HISS gives the (10-10) surface of Cd2ZnSe3 [P31m] (18.8 Å film) a calculated band-gap energy of 2.48 eV. Experimentally, bulk Cd2ZnSe3 (alloy, P63mc) has a band gap of 1.99 eV (295 K, photoluminescence).
HSE predicts that Br substituting for I in Ag3SI [R3] (1 in 9) has a calculated widest band gap in the vicinity of the Fermi level of 1.624 eV and a calculated energy gap between occupied and unoccupied states of 1.624 eV. Measurements on undoped Ag3SI (β, Pm-3m) find an optical gap of 1.11 eV (298 K, annealed, photoacoustic spectroscopy).
HSE predicts that the (010) face of Ge4SeTe3 [P2/c] (16.5 Å thin film) has a calculated lowest direct bandgap of 0.815 eV.
GGA-PBEsol predicts that the Sr-Pd-In compound Sr2PdIn2 [C2/m] has an atomic volume of 28.7 Å^3/atom.
rVV10 predicts that CaTlTeI [R3m] has a frequency of the lowest Γ-point optical mode (negative values denote imaginary frequencies) of 46.99 cm⁻¹.
optB88-vdW predicts that Au_Ti in MoSi2-type PdTi2 (1 out of 18) (remark: doubtful: it includes the strain energy of another functional's geometry) has a substitutional energy of 0.35 eV.
GGA-PBEsol predicts that the (11-20) surface of Nb2Mo3 [R-3m] (9.0 Å film) has a near-Fermi-level density of states (DOS, window half-width ≈ 0.2 eV) of 0.772 states/eV per atom.
GGA-PBEsol predicts that the Ir-Co-Al compound Ir5CoAl4 [P4/mmm] has an elastic tensor component C13 of 202.0 GPa, an elastic tensor component C33 of 353.9 GPa, an elastic tensor component C44 of 151.0 GPa, a largest atomic spin magnetic moment of 2.021 μ_B, a Poisson's ratio νH in the Hill approximation of 0.296 and a polycrystalline longitudinal elastic wave velocity vl of 5.395 km/s.
rVV10 gives Zn_Bi in skippenite (Bi2Se2Te) (1 out of 14) a substitutional energy of 0.45 eV.
MACE-MPA-0 (machine-learned potential) predicts that the (100) face of Fe-Ni compound Fe5Ni7 [C2/m] (5.3 Å thin film) has an E_surf of 2.42 J m-2.
HISS gives the (110) face of Nb-Rh-Cu-In compound NbRhCuIn [F-43m] (6.7 Å thin film) a calculated band-gap energy of 0.00 eV.
r²SCAN+SOC gives the (10-10) surface of SrMgAu2Ga2 [P-3m1] (11.6 Å film) (remark: doubtful: it includes the strain energy of another functional's geometry) an E_surf of 1.17 J m-2.
GGA-PBEsol predicts that neutral O_i in Mn-Ni-Zn compound MnNi6Zn [P-6m2] (pure-element reservoirs, 24-atom supercell) has an energy of formation of -0.01 eV.
HSE12s predicts that Ca_Mg in Sr-Mg-Rh compound SrMg2Rh2 [I4/mmm] (10% Ca-doped) has a near-Fermi-level density of states (DOS, window half-width ≈ 0.4 eV) of 0.314 states/eV per atom.
r²SCAN gives BiCs2Na2SbTl2 [Pm] a harmonic mean of the directional hole effective masses of 0.437 mₑ and an energy of mixing ΔE_mix (reference states: CsNaTlBi and CsNaTlSb, both in space group R3m) of 0.417 meV per atom.
HSE gives the (010) face of lead cadmium tin telluride PbCdSnTe3 [Imm2] (9.4 Å thin film) a CBM depth below vacuum of 4.01 eV.
r²SCAN+rVV10+SOC predicts that Ba2YS3 [C2/m] (remark: doubtful: it includes the strain energy of another functional's geometry) has an E_form of -2.43 eV per atom.
SevenNet-0 (machine-learned potential) gives neutral V_Ti (site 1 of 2) in NTeTi3 [Cmcm] (pure-element reservoirs, 30-atom supercell) an energy of formation of 2.45 eV.
PBEsol+DMFT gives the (100) face of barium manganese ruthenium phosphide BaMnRuP2 [I-4m2] (3.9 Å thin film) a max. long-lived d moment (PM state) of 3.342 μ_B and a highest instantaneous on-site magnetic moment of the d electrons of 3.525 μ_B.
MS0 predicts that the strontium tantalum oxide SrTa4O11 [P6322] has a calculated widest band gap in the vicinity of the Fermi level of 3.909 eV and a calculated energy gap between occupied and unoccupied states of 3.909 eV.
r²SCAN predicts that neutral V_In (site 1 of 3) in Ba-Zn-In-Sn compound Ba2Zn3In4Sn [P-4m2] (periodic cell with 30 atoms) has an average nearest-neighbor outward relaxation at the defect site of 0.026 Å and a maximum atomic displacement in the host lattice of 0.179 Å.
HSE predicts that the (11-20) face of N2SeTh2 [P-3m1] (8.0 Å thin film) has a calculated band-gap energy of 2.44 eV.
TM gives the (010) face of ruthenium platinum oxide RuPtO4 [P21/c] (6.7 Å thin film) (remark: doubtful: it includes the strain energy of another functional's geometry) an E_surf of 1.80 J m-2.
GGA-PBEsol gives K2PbSn2Se4 [C2/m] an atomic volume of 30.2 Å^3/atom.
HSE gives the (10-10) surface of La3Ir2PtSn3 [P-62m] (19.4 Å film) a calculated band-gap energy of 0.00 eV.
r²SCAN gives Ga_Sn (next to 1 Ge and 3 Si) in GeSi4Sn [P3m1] (1 out of 6) a calculated energy gap between occupied and unoccupied states of 0.000 eV.
r²SCAN predicts that Sr4Cu3NiGe2Si2 [Fmm2] has a theoretical density of 5.073 g/cm³, a mean distance to the closest neighbouring atom of 2.656 Å, a cell length a of 8.602 Å, a lattice parameter b of 8.616 Å, a c lattice constant of 14.15 Å and a mean Ni–neighbor distance (4 nearest neighbors) of 2.425 Å.
r²SCAN predicts that BCaRu2SiSn [P4mm] has a theoretical density of 6.653 g/cm³, a mean distance to the closest neighbouring atom of 2.384 Å, a mean Si–neighbor distance (5 nearest neighbors) of 2.492 Å and a mean Sn–neighbor distance (5 nearest neighbors) of 2.749 Å.
HSE06+D3(BJ) predicts that neutral Cu_i in Cl2HLa [R3m] (pure-element reservoirs, 28-atom supercell) (remark: doubtful: it includes the strain energy of another functional's geometry) has an energy of formation of 3.09 eV.
TASK gives the (100) face of tetragonal BaO2 (9.4 Å thin film) (remark: doubtful: the result may have an error that comes from the set-up or the analysis) a calculated band-gap energy of 2.60 eV.
HISS gives the (10-11) face of Ba-Ca-Mg-Sn compound BaCa2Mg2Sn2 [R-3m] (4.3 Å thin film) (remark: doubtful: it includes the strain energy of another functional's geometry) an E_surf of 0.77 J m-2.
r²SCAN predicts that the (010) face of yttrium iridium silicide YIrSi [Pnma] (8.4 Å thin film) has a work function Φ of 3.71 eV.